Calculated properties

| Crystal | Symmetry | Case | Method | Remark | Calculated minimum direct band gap [eV] | expt. |
|---|---|---|---|---|---|---|
| half-Heusler lithium zinc arsenide | F-43m, #216 | - | GW (G0W0 from PBE) | - | 1.169 | band gap 1.51 eV (300 K, optical absorption edge) |
| BP (boron phosphide) | R3m, #160 | - | GLLB-SC | - | 1.446 | BP (F-43m): smallest direct gap 4.25 eV (film, photo- and electroreflectance) |
| MgGeN2 | P3m1 | at 6 GPa | GW (G0W0 from PBE) | - | 1.643 | MgGeN2 (Pna21): band gap 4.28 eV (film, optical transmittance) |
| ZnCd$_2$S$_2$Se | Imm2, #44 | +1% uniaxial strain along [100] | GLLB-SC | - | 2.304 | - |
| wurtzite SiGe | P63mc | +2.4% uniaxial strain along [11-20], other dimensions held | PBE0 | doubtful: the step to a band edge, which was taken from another method's bands, may not hold here | 1.477 | - |
| wurtzite magnesium oxide | - | on the lattice of ZnO | B3LYP | - | 5.841 | unstrained MgO (Fm-3m): band gap 7.8 eV (direct) |
| As4Se3S3 | - | sheet, +4% uniaxial strain along a shortest lattice vector | PBE0@PBE | - | 3.620 | - |
| ordered Al$_{0.25}$Ga$_{0.75}$N | Pmm2, #25 | - | HSE06@PBE | - | 2.931 | Al0.25Ga0.75N (alloy, P63mc): band gap 3.95 eV (film, 106 nm, 300 K, spectroscopic ellipsometry) |